DFT results

| crystal | space group | case | theory | remark | result | experiment |
|---|---|---|---|---|---|---|
| CdPb4S6Sn | P2/m, #10 | - | PET-OMat-S (machine-learned potential) | - | lowest zone-center optical phonon frequency (negative if imaginary) 29.04 cm^-1 | - |
| alpha-NbPd3 | - | at 2 GPa | WC | - | density of states within about 0.2 eV of the Fermi energy 0.477 states/eV per atom; average Fermi velocity 4.521 10⁵ m/s | - |
| Ti6Ga2S | Fm-3m | - | HSE06 | - | E_form -0.6 eV atom⁻¹ | - |
| Cs6TaNbTe8 | P-43m | - | SCAN | - | computed direct band gap 1.633 eV | - |
| C6H12N2PdS4 | P-1 | at 4.5 GPa | DD-r2SCANH | - | computed band gap 3.9 eV | - |
| CoMnSnTi | F-43m, #216 | - | r2SCAN | - | ν_H 0.251; longitudinal wave velocity of the polycrystalline aggregate 6.409 km s⁻¹; polycrystalline shear wave velocity 3.696 km s⁻¹; Debye temperature Θ_D from the average sound velocity 511.1 K | - |
| CuScSeTe | R3m | -3% uniaxial strain along [11-20] | r2SCAN | - | volume per atom 27 Å³/atom | - |
| NiSe4Y5 | I4/m, #87 | - | LDA | doubtful: it includes the strain energy of another functional's geometry | E_form -1.6 eV atom⁻¹ | - |
| Mg2O5Sc2 | P6_3/mmc, #194 | - | r2SCAN | - | B_0 151 GPa | - |
| Fe3Ni7 | C2/m, #12 | +4.5% biaxial strain in the (001) plane, other dimensions held | MEAM (force field) | - | elastic strain energy 52.06 meV atom⁻¹; average in-plane stress (tensile positive) 14.62 GPa | - |
| AgAlCd2Te4 | I-42m, #121 | - | PBEsol | - | reciprocal of the direction-averaged inverse hole effective mass 0.226 mₑ; G_VRH 15.60 GPa; polycrystalline Young's modulus (Hill) 41.96 GPa; c11 58.73 GPa; c12 38.39 GPa | - |
| nitronium nitrate (N2O5) | - | at 2 GPa | HSE06+D3 | - | volume per atom 11 Å³/atom | N2O5 (P63/mmc) at ambient pressure: volume 11.89 Å³/atom (diffraction) |
| ScIrRu2 | P4/mmm | - | PBEsol | without LO-TO splitting | top zone-centre optical mode 273 cm^-1 | - |
| Cu4O5Sn | I4/m, #87 | - | r2SCAN | - | volumetric mass density 7.005 g/cm3; average nearest-neighbour interatomic distance 2.046 Å; length of lattice vector a 7.262 Å; unit-cell parameter c 4.071 Å; average distance from the Cu site to its 6 nearest neighbors 2.265 Å | - |
| C14H4S12 | P2_1, #4 | -0.8% uniaxial strain along [100] | r2SCAN+D4 | - | computed direct band gap 1.379 eV | - |
| Fe6Ge6Re | P6/mmm, #191 | - | PBEsol | - | density of states within about 0.4 eV of the Fermi energy 0.948 states/eV per atom; spin polarisation near the Fermi level -38.63 %; maximum spin magnetic moment on a single atom 1.344 μ_B | - |